DFT results

Compound	Space group	Theory	Result	experiment
orthorhombic La3FeO6	Cmc21, orthorhombic	r2SCAN+U and HSE06	electronic permittivity 3.95; ionic permittivity 13.3; refractive index 1.99; birefringence 0.036; reflectance below the gap 0.109; electronic polarisability 18.8 Å³ per formula unit	-
CuNi2(PO4)2	P-1	r2SCAN+U and HSE06	electronic permittivity 3.21; ionic permittivity 3.37; refractive index 1.79; birefringence 0.099; reflectance below the gap 0.080; electronic polarisability 14.4 Å³ per formula unit	-
monoclinic Ba3Sr2CaS6	C2/m, monoclinic	HSE06 hybrid DFT	electronic permittivity 4.33; refractive index 2.08; birefringence 0.008; reflectance below the gap 0.123; electronic polarisability 43.8 Å³ per formula unit	-
cubic AgSbF6 (silver(I) hexafluoroantimonate)	Ia-3, cubic	HSE06 hybrid DFT	electronic permittivity 2.28; refractive index 1.51; birefringence 0.000; reflectance below the gap 0.041; electronic polarisability 8.18 Å³ per formula unit	-
Rb2NaErF6	Fm-3m	HSE06 hybrid DFT	electronic permittivity 2.01; refractive index 1.42; birefringence 0.000; reflectance below the gap 0.030; electronic polarisability 10.2 Å³ per formula unit	-
Pd(SeO3)2	P21/c	r2SCAN meta-GGA	electronic permittivity 5.50; ionic permittivity 3.51; refractive index 2.35; birefringence 0.303; reflectance below the gap 0.162; electronic polarisability 18.6 Å³ per formula unit	-
CGGG garnet	-	HSE06 hybrid DFT	electronic permittivity 3.35; refractive index 1.83; birefringence 0.000; reflectance below the gap 0.086; electronic polarisability 24.1 Å³ per formula unit	refractive index 1.846 (at 589 nm)
tetragonal Lu2Si2O7 (lutetium disilicate)	P43212, tetragonal	r2SCAN meta-GGA	electronic permittivity 3.29; ionic permittivity 6.15; refractive index 1.81; birefringence 0.014; reflectance below the gap 0.084; electronic polarisability 13.3 Å³ per formula unit	Lu2Si2O7 (C2/m): refractive index 1.74 (Ce-doped)
orthorhombic Ca2AlF7	Pnma, orthorhombic	r2SCAN meta-GGA	electronic permittivity 2.06; ionic permittivity 4.52; refractive index 1.44; birefringence 0.018; reflectance below the gap 0.032; electronic polarisability 7.96 Å³ per formula unit	-
orthorhombic dibismuth triselenide	Pnma, orthorhombic	r2SCAN and r2SCAN+rVV10	electronic permittivity 15.1; ionic permittivity 52.2; refractive index 3.89; birefringence 0.754; reflectance below the gap 0.349; electronic polarisability 28.0 Å³ per formula unit	Bi2Se3 (R-3m): electronic permittivity 25.6 (in the basal plane, infrared reflectivity)
2H-moly disulfide	-	HSE06 hybrid DFT	electronic permittivity 11.3; refractive index 3.36; birefringence 1.483; reflectance below the gap 0.293; electronic polarisability 10.1 Å³ per formula unit	electronic permittivity 6.25 (2H, along c, infrared reflectivity), refractive index 4.7 (molybdenite, at 589.3 nm), size of the birefringence 2.3 (single crystal)
triclinic MgTi8O16	P1, triclinic	HSE06 hybrid DFT	electronic permittivity 5.60; refractive index 2.37; birefringence 0.181; reflectance below the gap 0.165; electronic polarisability 39.8 Å³ per formula unit	-
orthorhombic Gd(SO4)F (gadolinium fluoride sulfate)	Pnma, orthorhombic	r2SCAN and HSE06	electronic permittivity 2.63; ionic permittivity 5.39; refractive index 1.62; birefringence 0.044; reflectance below the gap 0.056; electronic polarisability 8.04 Å³ per formula unit	-
trigonal K3YV2O8	P-3m1, trigonal	r2SCAN meta-GGA	electronic permittivity 3.15; refractive index 1.77; birefringence 0.009; reflectance below the gap 0.078; electronic polarisability 22.7 Å³ per formula unit; highest polar longitudinal frequency 1011 cm-1	-
triclinic LiMoS2	P-1, triclinic	HSE06 hybrid DFT	electronic permittivity 11.4; refractive index 3.38; birefringence 1.480; reflectance below the gap 0.296; electronic polarisability 11.4 Å³ per formula unit	-
beta-calcium methanoate	-	r2SCAN and r2SCAN+rVV10	electronic permittivity 2.43; refractive index 1.56; birefringence 0.025; reflectance below the gap 0.047; electronic polarisability 7.90 Å³ per formula unit; highest polar longitudinal frequency 2996 cm-1	-
cubic Cs2MnFe(CN)6 (cesium manganese(II) hexacyanoferrate(II))	Fm-3m, cubic	HSE06 hybrid DFT	electronic permittivity 2.84; refractive index 1.69; birefringence 0.000; reflectance below the gap 0.065; electronic polarisability 26.2 Å³ per formula unit	-
monoclinic SrS3O9	P21, monoclinic	HSE06 hybrid DFT	electronic permittivity 2.42; refractive index 1.55; birefringence 0.065; reflectance below the gap 0.047; electronic polarisability 14.6 Å³ per formula unit	-
monoclinic TaMo2O8	Cm, monoclinic	r2SCAN+U and HSE06	electronic permittivity 4.09; ionic permittivity 9.07; refractive index 2.02; birefringence 0.213; reflectance below the gap 0.114; electronic polarisability 21.4 Å³ per formula unit	-
orthorhombic Ga5P3Se3	Pmm2, orthorhombic	HSE06 hybrid DFT	electronic permittivity 7.78; refractive index 2.79; birefringence 0.010; reflectance below the gap 0.223; electronic polarisability 40.7 Å³ per formula unit	-
montroydite (mercury monoxide)	-	r2SCAN and r2SCAN+rVV10	electronic permittivity 5.73; ionic permittivity 5.04; refractive index 2.39; birefringence 0.432; reflectance below the gap 0.169; electronic polarisability 4.68 Å³ per formula unit	refractive index 2.37 (yellow), size of the birefringence 0.28 (montroydite, at 671 nm, greatest minus least index, Li light)
brannerite-type MgV2O6	C2/m	r2SCAN meta-GGA	electronic permittivity 4.67; ionic permittivity 9.48; refractive index 2.16; birefringence 0.381; reflectance below the gap 0.135; electronic polarisability 13.3 Å³ per formula unit	-
trigonal La6Al2GeS14	P3, trigonal	HSE06 hybrid DFT	electronic permittivity 5.95; refractive index 2.44; birefringence 0.040; reflectance below the gap 0.175; electronic polarisability 80.9 Å³ per formula unit	-
tetragonal Sr3Cu2O4F2	I4/mmm, tetragonal	HSE06 hybrid DFT	electronic permittivity 3.81; refractive index 1.95; birefringence 0.310; reflectance below the gap 0.104; electronic polarisability 17.5 Å³ per formula unit	-
Ba2NiIrO6	Fm-3m	r2SCAN+U and HSE06	electronic permittivity 5.85; ionic permittivity 12.7; refractive index 2.42; birefringence 0.000; reflectance below the gap 0.172; electronic polarisability 19.3 Å³ per formula unit	-
Lu2Mn2O7	Fd-3m	HSE06 hybrid DFT	electronic permittivity 6.15; refractive index 2.48; birefringence 0.000; reflectance below the gap 0.181; electronic polarisability 17.8 Å³ per formula unit	-
chalcopyrite lithium gallium ditelluride	-	HSE06 hybrid DFT	electronic permittivity 6.43; refractive index 2.54; birefringence 0.090; reflectance below the gap 0.189; electronic polarisability 18.1 Å³ per formula unit	-
C22H12MnO8	P-1	HSE06 hybrid DFT	electronic permittivity 3.27; refractive index 1.81; birefringence 0.531; reflectance below the gap 0.083; electronic polarisability 42.3 Å³ per formula unit	-
Ba2ZrVO6	I4/mmm	HSE06 hybrid DFT	electronic permittivity 4.96; refractive index 2.23; birefringence 0.063; reflectance below the gap 0.145; electronic polarisability 18.4 Å³ per formula unit	-
orthorhombic Rb2CoCl4 (dirubidium tetrachlorocobaltate)	Pnma, orthorhombic	HSE06 hybrid DFT	electronic permittivity 2.57; refractive index 1.60; birefringence 0.023; reflectance below the gap 0.054; electronic polarisability 16.8 Å³ per formula unit	-
orthorhombic SrNiF4	Cmc21, orthorhombic	r2SCAN+U and HSE06	electronic permittivity 2.28; ionic permittivity 7.29; refractive index 1.51; birefringence 0.038; reflectance below the gap 0.041; electronic polarisability 5.74 Å³ per formula unit	-
hexagonal CsErS2	P63/mmc, hexagonal	HSE06 hybrid DFT	electronic permittivity 4.54; refractive index 2.13; birefringence 0.093; reflectance below the gap 0.130; electronic polarisability 14.4 Å³ per formula unit	-